HfO6Sr2Zr [Amm2], at a pressure of 2 GPa; PBE; electron effective mass m*: 0.57 m₀
AsClGa2 [Pmn2_1]; PBEsol; average DOS within approximately ±0.2 eV of the Fermi level: 0.056 states/eV per atom
BaCaHfO6Zr [Pm], +3% strain applied along the [100] axis; PBEsol; electron effective mass m*: 0.71 m₀
Ir3LaSi2 [P6/mmm], at a pressure of 7.5 GPa; TPSS; average DOS within approximately ±0.2 eV of the Fermi level: 0.236 states/eV per atom
GaN2Sc [P4/mmm], at a pressure of 6 GPa; PBE; lowest optical-branch frequency at the BZ center (negative for an imaginary mode): 114.7 cm^-1
Cs2CdS2O6 [R-3m]; BLYP (remark: without LO-TO splitting); maximum zone-center phonon frequency (no LO-TO splitting): 836 cm^-1
InN2Sc [P-4m2]; PBEsol; directionally averaged hole effective mass (harmonic mean): 1.103 m₀; Voigt–Reuss–Hill shear modulus: 44.04 GPa; Young's modulus (Voigt–Reuss–Hill average): 119.7 GPa; C11: 232.5 GPa; C12: 76.59 GPa
MgO3Zn2 [P6_3mc]; HSE06@PBE; calculated VBM–CBM gap: 3.2 eV [experiment: MgO3Zn2 (alloy, P63mc): band gap 3.99 eV (film, optical transmission)]
ZrTiN2 [R-3m]; LDA; enthalpy of formation: -2.1 eV/atom
In2SSe [P-6m2]; PET-MAD-S 1.6+D3(BJ) (machine-learned potential); Voigt–Reuss–Hill shear modulus: 16.14 GPa; Young's modulus (Voigt–Reuss–Hill average): 41.25 GPa; C11: 73.18 GPa; C12: 26.31 GPa; C13: 12.92 GPa; C33: 42.72 GPa
CsCl-type BeNi; MACE-MPA-0 (machine-learned potential); bulk modulus K: 168 GPa
4H-Au [P6_3/mmc], +1.5% strain applied along the [0001] axis; vdW-DF-cx; cell volume per atom: 17 Å^3/atom [experiment: unstrained Au (Fm-3m): volume 16.88 Å³/atom (293 K, diffraction)]
MgO2Zn [R3m]; vdW-DF-cx; cell volume per atom: 12 Å^3/atom
CuO2 [Cmcm]; PBE+D3(BJ); enthalpy of formation: 0.0 eV/atom
spinel N4Si3; WC; calculated VBM–CBM gap: 3.3 eV [experiment: band gap 4.8 eV (c (cubic))]
Ca2NbO6Sc [Pmm2]; PBEsol; cell volume per atom: 13 Å^3/atom
Fe2O6PbSn [P4/mmm], at a pressure of 1.5 GPa; r²SCAN; average DOS within approximately ±0.2 eV of the Fermi level: 0.330 states/eV per atom; spin polarisation in the vicinity of the Fermi level: 11.89 %; maximum spin magnetic moment on a single atom: 3.184 Bohr magnetons
Pb2SSe, free-standing 2D crystal, uniaxial strain of +2% in the sheet plane, transverse to the shortest primitive vector, no Poisson relaxation; r²SCAN (remark: doubtful); EA: 2.7 eV
B4CoFeMo4 [P4/m], (110)-plane biaxial strain: -2%; r²SCAN+rVV10; total magnetic moment per atom: 0.3 μ_B/atom
Co2Si2TiV [P2_1/m], (001)-plane biaxial strain: -1%; PBE (remark: doubtful: the average over energy may be far from the value at the Fermi level itself, and can even change the other way); average DOS within approximately ±0.4 eV of the Fermi level: 0.728 states/eV per atom
Ge2PbSe5Si [Cm]; MACE-MPA-0 (machine-learned potential); lowest optical-branch frequency at the BZ center (negative for an imaginary mode): -264.1 cm^-1
PbSb [Fm-3m], on the lattice of PbBi; PBE (remark: doubtful: the k-mesh, or the interpolation on it, may be too coarse); average DOS within approximately ±0.2 eV of the Fermi level: 0.842 states/eV per atom; Fermi-surface average of vF: 10.47 10⁵ m/s
InGaAlAs3 [P3m1], -4.5% biaxial strain in the (0001) plane; PBE; relative change in the (0001) interplanar spacing: 2.218 %
KAgBr2 [P-3m1]; HSE06@PBE; calculated lowest direct bandgap: 3.680 eV
Se4SnV, free-standing 2D crystal, biaxial in-plane strain ε = -1.6%; PBEsol (remark: doubtful); average DOS within approximately ±0.2 eV of the Fermi level: 0.371 states/eV per atom; maximum spin magnetic moment on a single atom: 0.000 Bohr magnetons
O9Sr3Ti2Zr [Cmmm], (001)-plane biaxial strain: -2.25%; r²SCAN; electron effective mass m*: 0.66 m₀
Ge9Sn [Imm2], at a pressure of 6 GPa; r²SCAN+D3(BJ); calculated VBM–CBM gap: 0.4 eV [experiment: Ge0.9Sn0.1 (alloy, Fd-3m): smallest direct gap 0.53 eV (film, 59 nm, 82 K, photovoltage spectroscopy)]
CdS4Zn3 [P-43m]; PBEsol; cell volume per atom: 20 Å^3/atom
Si2Ta [I4/mmm]; PBEsol (remark: without LO-TO splitting); maximum zone-center phonon frequency (no LO-TO splitting): 350 cm^-1
CsKSnCl6 [F-43m], -0.8% uniaxial strain along [001]; rev-vdW-DF2 (remark: doubtful); directionally averaged hole effective mass (harmonic mean): 1.486 m₀
C6Cr12Pr [R-3m]; PBE; enthalpy of formation: 0.0 eV/atom
PtS4Zr [P2/m]; PBE+D3(BJ); electron effective mass m*: 0.42 m₀